ZrPt$_{6}$Ag (P4/mmm), Zn$_\text{Pt}$ (next to 4 Ag and 8 Pt), doped with 4.17% zinc | r2SCAN meta-GGA | N(E) within ~0.4 eV of E$_{F}$: 0.667 states/eV per atom
TaWN(100) slab (P4/nmm), 6.1 Å thick layer | HSE12s | workfunction: 3.74 eV
TiSn$_{2}$PtSe$_{8}$ (P1), neutral Se$_\text{i}$, vs. pure elements, 24 atoms/cell | optB88-vdW (remark: doubtful: it includes the strain energy of another functional's geometry) | defect formation energy: 1.35 eV
Mg$_{8}$In (I4/mmm), neutral Vac$_\text{Mg}$ (next to 1 In and 11 Mg), supercell of 27 atoms, under magnesium-rich conditions | r2SCAN meta-GGA | defect formation energy: 0.92 eV
Co2Cu2Al (R-3m), (10-11) surface, 4.4 Å film | HSEsol | calculated band gap: 0.00 eV
Fe$_{7}$Si(100) slab (I4/mmm), 7.9 Å thick layer | DFT (PBEsol) | surface energy γ: 2.74 J/m^2
Pd$_{2}$Te$_{3}$ (P$\bar{3}$m1) | DFT (PBEsol) | N(E) within ~0.4 eV of E$_{F}$: 0.503 states/eV per atom
BeHgZnS3 (Imm2), Sb substituting for S (next to 2 Be), 1 in 15 | HSE06 hybrid DFT | a-axis lattice constant: 3.813 Å | cell length b: 3.711 Å | c lattice constant: 17.07 Å | average bond length at the dopant site (2 nearest neighbors): 2.426 Å | change in average atomic volume: 2.515 %
AgInTe$_{2}$ (I$\bar{4}$2d), S$_\text{Te}$, 1 in every 16 substituted | HSE06 hybrid DFT | calculated widest DOS gap near the Fermi level E$_{F}$: 0.963 eV | calculated E$_{LUMO}$ − E$_{HOMO}$: 0.963 eV [measured: undoped AgInTe2 (chalcopyrite, I-42d): band gap = 0.96 eV]
CsAgPSe3 (P21/c), S substituting for P, 1 in 4 | DFT (PBEsol) (remark: doubtful: the moment doesn't fit the electron count, so bands are partly filled on this k-mesh) | calculated widest DOS gap near the Fermi level E$_{F}$: 0.279 eV | calculated E$_{LUMO}$ − E$_{HOMO}$: 0.000 eV [measured: undoped CsAgPSe3 (P21/c): band gap = 2.55 eV (powder, 295 K, diffuse reflectance)]
Tl$_{2}$CdGeS$_{4}$(100) slab (I$\bar{4}$2m), 7.7 Å thick layer | DFT (PBEsol) | surface energy γ: 0.18 J/m^2
TaNi$_{8}$ (I4/mmm), Au$_\text{Ni}$ (next to 11 Ni and 1 Ta), 1 in every 24 substituted | DFT (PBEsol) | substitutional energy: 0.41 eV
Pd$_{3}$AuSb$_{8}$ (R$\bar{3}$) | r2SCAN meta-GGA | formation energy: -0.28 eV per atom
ilmenite-type MgGeO$_{3}$, Pt$_\text{Mg}$, 1 in every 8 substituted | LAK (remark: doubtful: it includes the strain energy of another functional's geometry) | substitutional energy: 7.53 eV
Ni$_{2}$CuIn$_{2}$ (P$\bar{3}$m1) | PET-OMat-S (machine-learned potential) | average volume per atom: 16.2 A^3/atom
Ta$_{3}$V$_{3}$SiGe$_{2}$ (P$\bar{6}$2m) | BLYP | total magnetic moment per atom: 0.35 μ_B/atom